At the r2SCAN meta-GGA level, Al4ScN5 (space group I4/m, no. 87) shows a theoretical electronic band gap of 2.75 eV. Experiment gives Sc0.20Al0.80N (wurtzite, P63mc) a band gap of 5.4 eV (film, optical absorption).
At the DD-RSH-CAM+SOC level, Cu2ZnTiS4 (space group I-42m) shows a theoretical electronic band gap of 2.07 eV.
At the HSE06 hybrid DFT level, Mo3B2 (space group P4/mbm) shows a theoretical electronic band gap of 0.00 eV.
According to SCAN0, aluminum niobate (space group P2/c, no. 13) (+2% biaxial strain parallel to (100)) has a theoretical electronic band gap of 5.66 eV.
According to DD-r2SCANH, Mg2GeSiN4 (space group I-4, no. 82) has a theoretical electronic band gap of 5.68 eV.
At the PBEsol0 level, Mg3BeSeTe3 (space group Cm, no. 8) shows a theoretical electronic band gap of 3.46 eV.
According to HSE06 hybrid DFT, magnesium sesquicarbide (space group C2/m, no. 12) (+2.4% [001] uniaxial strain) has a theoretical electronic band gap of 2.05 eV.
According to B1WC, AlIn4N5 (space group Imm2, no. 44) (+2.4% uniaxial deformation along [010], cell otherwise fixed) has a theoretical electronic band gap of 0.85 eV.
At the GW (G0W0 from HSE06) level, CdMgSe2 (space group Cm, no. 8) (under 1 GPa) shows a theoretical electronic band gap of 3.13 eV.
According to HSE06 hybrid DFT, Tl2MgCaCl6 (space group R-3, no. 148) has a theoretical electronic band gap of 5.40 eV.
According to HSE06 hybrid DFT, TaGeSi (space group Cmmm, no. 65) has a theoretical electronic band gap of 0.00 eV. In the lab, TaGeSi (phase not stated) shows a band gap of 0 eV (metallic, no gap).
At the vdW-DF2 level, GaAlN2 (space group Pmn21, no. 31) shows a theoretical electronic band gap of 2.49 eV.
According to HSE06 hybrid DFT, MoFe5Ge2 (space group P-4m2, no. 115) has a theoretical electronic band gap of 0.00 eV.
At the HSE06+D3(BJ) level, In2SSeTe (space group P21/m, no. 11) shows a theoretical electronic band gap of 0.55 eV.
According to HSE06 hybrid DFT, SnSe2 (space group R-3m) (at 3 GPa) has a theoretical electronic band gap of 0.56 eV. In the lab, SnSe2 (P-3m1) at ambient pressure shows a band gap of 1.02 eV.
At the GW (G0W0 from r2SCAN) level, HgCdSSe (space group Pmm2, no. 25) shows a theoretical electronic band gap of 0.65 eV.